First-principles data

r2SCAN gives ScTiNi2Sn2 (R3m, #160) a heat of formation of -0.6 eV/atom. HSE06 predicts that KLuTe2 (P-3m1, #164) has a theoretical Eg of 2.1 eV. r2SCAN gives BaB2O4 (Pbcn, #60) a clamped-ion permittivity ε∞ computed with the r2SCAN functional of 2.66. When MgFe2O4 (P4122) is measured, the volume is 9.98 Å³/atom (diffraction). r2SCAN+U gives MgFe2O4 (Cmcm, #63) a volume per atom of 10 A^3/atom.